Cs2RhF4Cl2 (I4/mmm), (100) surface, 6.9 Å film
functional: r2SCAN+D3(BJ)-ATM
largest on-site spin moment: 0.655 μB

monoclinic Y<sub>2</sub>NiF<sub>8</sub> (C2/m, #12)
functional: DFT (LDA)
largest on-site spin moment: 1.683 μB

orthorhombic CuTa<sub>2</sub>O<sub>6</sub> (Immm, #71)
functional: LDA+U
largest on-site spin moment: 0.630 μB

tetragonal CaTaNO2 (I4/mcm, No. 140), Mo atom occupying a Ta lattice site (MoTa), 1 in every 8 substituted
functional: DFT (r2SCAN)
remark: doubtful
largest on-site spin moment: 0.627 μB

monoclinic LiCa<sub>2</sub>ReO<sub>6</sub> (C2/m, #12), neutral O-site vacancy (2-fold site), 40-atom cell
functional: DFT (r2SCAN)
remark: doubtful
largest on-site spin moment: 0.388 μB

rhombohedral CrWN<sub>2</sub> (R3m, #160), (11-20) surface, 8.5 Å film
functional: DFT (r2SCAN)
remark: not the ground state; doubtful
largest on-site spin moment: 3.239 μB

theta-Al2O3 (C2/m), Mo substituting for Al (6-fold site), 1 in 12
functional: DFT (r2SCAN)
remark: doubtful: differences from other cells or methods may come from unequal k-meshes, smearings or other settings
largest on-site spin moment: 1.922 μB

orthorhombic FeSi<sub>2</sub> (Cmce, #64), substitutional S on the Si site (site 2 of 2), 1 in 16
functional: TASK
largest on-site spin moment: 0.693 μB

monoclinic NbV<sub>2</sub>S<sub>6</sub> (Cm, #8)
functional: HSE06+D3(BJ)
largest on-site spin moment: 1.217 μB

half-Heusler TiPtGe (F-43m, #216), substitutional Lu on the Pt site, 12.5% Lu
functional: HLE16
remark: doubtful: the cells may differ in a second way, such as a distortion that only some of them made, so their differences needn't come from the stated change
largest on-site spin moment: 1.603 μB

delafossite AgAlO2 (R-3m), Ta substituting for Ag, 1 in 7
functional: PBEsol+SOC
remark: doubtful: differences from other cells or methods may come from unequal k-meshes, smearings or other settings
largest on-site spin moment: 0.953 μB

monoclinic MnNi<sub>2</sub>S<sub>6</sub> (C2/m, #12), 2D sheet, 2 layers
functional: DFT (LDA)
largest on-site spin moment: 2.634 μB

tetragonal Sr<sub>2</sub>CoTcO<sub>6</sub> (I4/m, #87), (100) surface, 10.9 Å film
functional: hybrid DFT (HSE06)
remark: not the ground state
largest on-site spin moment: 2.885 μB

Na2H2Ni3P2O10 (P-1)
functional: DFT-PBEsol
remark: doubtful: it relaxed to a cell whose proportions differ from the given one's by over 8%
largest on-site spin moment: 1.591 μB

monoclinic NiC<sub>4</sub>N<sub>2</sub>H<sub>8</sub>O<sub>4</sub> (C2/m, #12), 2D sheet, 1 layer
functional: rVV10
largest on-site spin moment: 1.583 μB

monoclinic SrWO<sub>4</sub> (C2/c, #15), substitutional Lu on the Sr site, 1 in 4
functional: HISS
remark: doubtful: differences from other cells or methods may come from unequal k-meshes, smearings or other settings
largest on-site spin moment: 0.441 μB

monoclinic MoGe<sub>2</sub>O<sub>6</sub> (C2/c, #15)
functional: DFT (r2SCAN)
largest on-site spin moment: 1.207 μB

Co4B6O13 (I-43m)
functional: PBEsol+U
remark: not the ground state
largest on-site spin moment: 2.703 μB

rock-salt SnTe (Fm-3m), Re substituting for Sn, 1 in 16
functional: hybrid DFT (HSE06)
largest on-site spin moment: 0.802 μB

M-YTaO<sub>4</sub>, substitutional Sr on the Ta site, 1 in 4
functional: DFT (r2SCAN)
remark: doubtful
largest on-site spin moment: 0.567 μB

rhombohedral RbNdS<sub>2</sub> (R-3m, #166), (11-20) surface, 4.1 Å film
functional: PBEsol+SOC
largest on-site spin moment: 2.842 μB
largest magnitude of the atomic orbital moment μ<sub>L</sub>: 1.783 μB

trigonal CsYMnBr<sub>6</sub> (P312, #149)
functional: DFT (r2SCAN)
largest on-site spin moment: 4.622 μB

hexagonal SrHOBr (P6<sub>3</sub>mc, #186), substitutional Cl on the O site, 1 in 8
functional: PBEsol+D3
remark: doubtful: differences from other cells or methods may come from unequal k-meshes, smearings or other settings
largest on-site spin moment: 0.216 μB

CaMnOS (Cmc21), (100) surface, 7.5 Å film
functional: HISS
remark: not the ground state
largest on-site spin moment: 4.252 μB

orthorhombic YbCoNiSi<sub>2</sub> (F222, #22)
functional: AM05
remark: 4f moments left out
largest on-site spin moment: 0.000 μB

monoclinic Fe<sub>2</sub>P<sub>2</sub>O<sub>7</sub> (C2/m, #12)
functional: DFT (r2SCAN)
largest on-site spin moment: 3.691 μB

monoclinic VSnS<sub>4</sub> (C2/m, #12), 2D sheet, 2 layers
functional: HISS
remark: doubtful: the cells may be in different spin or electronic states, so their differences needn't come from the stated change
largest on-site spin moment: 1.113 μB

ζ′-Au<sub>5</sub>Sn, substitutional Mn on the Au site (next to 9 Au and 3 Sn), 1 in 20
functional: PBEsol+SOC
largest on-site spin moment: 4.008 μB
largest magnitude of the atomic orbital moment μ<sub>L</sub>: 0.010 μB

Cs2AgFeCl6 (Fm-3m)
functional: HSEsol
remark: not the ground state
largest on-site spin moment: 4.089 μB
expt.: ordered moment 3.5 μB (for Fe, 1.5 K, neutron powder diffraction)

cubic Mn<sub>2</sub>CoAl (F-43m, #216)
functional: vdW-DF
remark: doubtful: the moment doesn't fit the electron count, so bands are partly filled on this k-mesh
largest on-site spin moment: 3.220 μB

tetragonal FeCo<sub>3</sub>Ga<sub>2</sub> (P4/mmm, #123)
functional: DFT (r2SCAN)
remark: doubtful
largest on-site spin moment: 3.091 μB

orthorhombic perovskite NaFeF<sub>3</sub>, (100) surface, 5.7 Å film
functional: hybrid DFT (HSE06)
remark: doubtful: the result may have an error that comes from the set-up or the analysis
largest on-site spin moment: 3.491 μB